- BaSr2MgO (P4/mmm): OFR2 volume 30.7 Å³/atom
- FrInO2 (I-42d): SCAN+rVV10 volume 21.4 Å³/atom
- Lu2ZrN3 (P-3m1): DFT-PBEsol volume 12.5 Å³/atom
- Sr2Ge (Fm-3m): DFT-r2SCAN volume 37.3 Å³/atom [measured: Sr2Ge (Pnma): volume = 33.67 Å³/atom (diffraction)]
- LuSc2S3 (P-3m1): DFT (LDA) volume 17.2 Å³/atom
- hexagonal molybdenum(IV) telluride, -1% strain applied along the [0001] axis: r²SCAN+rVV10 volume 25.5 Å³/atom [measured: unstrained MoTe2 (P63/mmc): volume = 24.96 Å³/atom (diffraction)]
- Na2Mg2Si2O7 (P-31m): LAK volume 10.7 Å³/atom
- Pt3Pd2Cu (P-3m1): PET-OMAD-S (machine-learned potential) volume 14.3 Å³/atom
- Sc3ZnO (Pm-3m): AM05 volume 16.1 Å³/atom
- Ti6CdCu2 (Fmmm): MACE-MPA-0 (machine-learned potential) volume 16.3 Å³/atom
- La2CoNiSe6 (R-3): DFT-r2SCAN volume 21.6 Å³/atom
- Al3NP2 (P63mc): DFT-HSE06 volume 16.8 Å³/atom
- Cs2CaH2F2 (I4/mmm): DFT-HSE06 volume 23.0 Å³/atom
- discandium trisulfide (R-3): r²SCAN+D3(BJ) volume 21.4 Å³/atom
- HfNb3 (P4/mmm): r²SCAN+SOC volume 18.9 Å³/atom
- MoNi2 (P6/mmm): DFT-PBEsol volume 11.9 Å³/atom